{"formula": "monoclinic Ta2VCo2Ru", "sg": "C2/m, #12", "xc": "r2SCAN", "density of states within about 0.2 eV of the Fermi energy [states/eV per atom]": 1.014}
{"formula": "IrSi", "sg": "P4/nmm", "xc": "r2SCAN+SOC", "density of states within about 0.2 eV of the Fermi energy [states/eV per atom]": 0.598}
{"formula": "trigonal ordered Si0.5Ge0.25Sn0.25", "sg": "P3m1, #156", "xc": "r2SCAN", "density of states within about 0.2 eV of the Fermi energy [states/eV per atom]": 0.070}
{"formula": "tetragonal MnRh2Al3", "sg": "P4/mmm, #123", "case": "in the MnCo2Al3 lattice", "xc": "SOGGA", "density of states within about 0.2 eV of the Fermi energy [states/eV per atom]": 0.458, "spin polarisation near the Fermi level [%]": -65.96, "largest on-site spin moment [μB]": 1.505}
{"formula": "orthorhombic LaYFe2Ge2Si4", "sg": "Amm2, #38", "case": "in the LaYRu2Ge2Si4 lattice", "xc": "HSE06", "density of states within about 0.2 eV of the Fermi energy [states/eV per atom]": 0.324}
{"formula": "rhombohedral Mg2InN", "sg": "R-3m, #166", "xc": "HSE06", "density of states within about 0.2 eV of the Fermi energy [states/eV per atom]": 0.169, "avg. Fermi velocity v_F [10⁵ m/s]": 6.368, "polycrystalline shear modulus in the Voigt-Reuss-Hill approximation [GPa]": 34.73, "VRH Young's modulus [GPa]": 88.48, "c11 [GPa]": 178.7, "c12 [GPa]": 43.74}
{"formula": "Mo2Pb3Sb", "sg": "Fmm2", "xc": "PBEsol", "density of states within about 0.2 eV of the Fermi energy [states/eV per atom]": 0.626}
{"formula": "rhombohedral HfGeS2", "sg": "R-3m, #166", "case": "in the HfSnS2 lattice", "xc": "HSE06", "density of states within about 0.2 eV of the Fermi energy [states/eV per atom]": 0.390, "avg. Fermi velocity v_F [10⁵ m/s]": 7.334}
{"formula": "C15 TaV2", "sg": "Fd-3m, #227", "xc": "vdW-DF2", "density of states within about 0.2 eV of the Fermi energy [states/eV per atom]": 1.490}
{"formula": "trigonal Ni2In3", "sg": "P-3m1, #164", "case": "-1.6% strain applied along the [11-20] axis", "xc": "LDA", "density of states within about 0.2 eV of the Fermi energy [states/eV per atom]": 0.323, "energy difference ΔE with respect to the unstrained lattice [meV per atom]": 1.524, "applied uniaxial stress (σ > 0 for tension) [GPa]": -1.973}
{"formula": "BaLaNi2As2", "sg": "P-3m1", "xc": "PBEsol", "density of states within about 0.2 eV of the Fermi energy [states/eV per atom]": 0.469, "polycrystalline shear modulus in the Voigt-Reuss-Hill approximation [GPa]": 38.75, "VRH Young's modulus [GPa]": 100.8, "c11 [GPa]": 148.2, "c12 [GPa]": 75.40, "c13 [GPa]": 50.29}
{"formula": "tetragonal InTiGa2", "sg": "P4/mmm, #123", "xc": "HSE06", "density of states within about 0.2 eV of the Fermi energy [states/eV per atom]": 0.502, "avg. Fermi velocity v_F [10⁵ m/s]": 6.065}
{"formula": "trigonal Nb2Ta2CN3", "sg": "P3m1, #156", "case": "in the Nb2Mo2CN3 lattice", "xc": "optPBE-vdW", "density of states within about 0.2 eV of the Fermi energy [states/eV per atom]": 0.494}
{"formula": "cubic Ba3La", "sg": "Fm-3m, #225", "xc": "AM05", "density of states within about 0.2 eV of the Fermi energy [states/eV per atom]": 1.127, "avg. Fermi velocity v_F [10⁵ m/s]": 3.129, "polycrystalline shear modulus in the Voigt-Reuss-Hill approximation [GPa]": 9.63, "VRH Young's modulus [GPa]": 22.85, "c11 [GPa]": 19.36, "c12 [GPa]": 8.53}
{"formula": "rhombohedral Ga5N3Sb2", "sg": "R3m, #160", "xc": "HISS", "density of states within about 0.2 eV of the Fermi energy [states/eV per atom]": 0.156}
{"formula": "rhombohedral V6Mo", "sg": "R-3, #148", "case": "+3% equibiaxial strain in (0001)", "xc": "LDA", "density of states within about 0.2 eV of the Fermi energy [states/eV per atom]": 1.500}
{"formula": "tetragonal ZrCdGa2", "sg": "P4/mmm, #123", "xc": "PBEsol", "density of states within about 0.2 eV of the Fermi energy [states/eV per atom]": 0.298, "polycrystalline shear modulus in the Voigt-Reuss-Hill approximation [GPa]": 56.04, "VRH Young's modulus [GPa]": 142.7, "c11 [GPa]": 168.9, "c12 [GPa]": 75.59, "c13 [GPa]": 66.97}
{"formula": "triclinic W8NbMo", "sg": "P-1, #2", "case": "-4.5% biaxial strain in (001), no Poisson relaxation", "xc": "HSE06", "remark": "doubtful", "density of states within about 0.2 eV of the Fermi energy [states/eV per atom]": 0.344}
{"formula": "orthorhombic Ti2NbGe2Si4", "sg": "C222, #21", "xc": "HSE06", "density of states within about 0.2 eV of the Fermi energy [states/eV per atom]": 0.241}
{"formula": "tetragonal LaMnSi", "sg": "P4/nmm, #129", "case": "in the LaMnGe lattice", "xc": "TM", "density of states within about 0.2 eV of the Fermi energy [states/eV per atom]": 0.669, "spin polarisation near the Fermi level [%]": -73.92, "largest on-site spin moment [μB]": 2.010, "observed": "unstrained LaMnSi (P4/nmm): ordered moment 3.27 μB (powder, for Mn, 1.4 K, neutron diffraction)"}
{"formula": "cubic WMnRuAl", "sg": "F-43m, #216", "xc": "LDA", "density of states within about 0.2 eV of the Fermi energy [states/eV per atom]": 0.304, "avg. Fermi velocity v_F [10⁵ m/s]": 2.911}
{"formula": "tetragonal AgPtNiZn", "sg": "I-4m2, #119", "xc": "HSE12", "density of states within about 0.2 eV of the Fermi energy [states/eV per atom]": 0.324, "avg. Fermi velocity v_F [10⁵ m/s]": 9.528}
{"formula": "hexagonal Ni3Sn", "sg": "P63/mmc, #194", "case": "-1.2% strain applied along the [1-100] axis", "xc": "r2SCAN", "density of states within about 0.2 eV of the Fermi energy [states/eV per atom]": 0.568, "energy difference ΔE with respect to the unstrained lattice [meV per atom]": 1.315, "applied uniaxial stress (σ > 0 for tension) [GPa]": -2.800}
{"formula": "tetragonal LaZn4Si3", "sg": "P4/mmm, #123", "xc": "PBEsol", "density of states within about 0.2 eV of the Fermi energy [states/eV per atom]": 0.237, "polycrystalline shear modulus in the Voigt-Reuss-Hill approximation [GPa]": 51.59, "VRH Young's modulus [GPa]": 129.9, "c11 [GPa]": 136.8, "c12 [GPa]": 68.50, "c13 [GPa]": 59.19}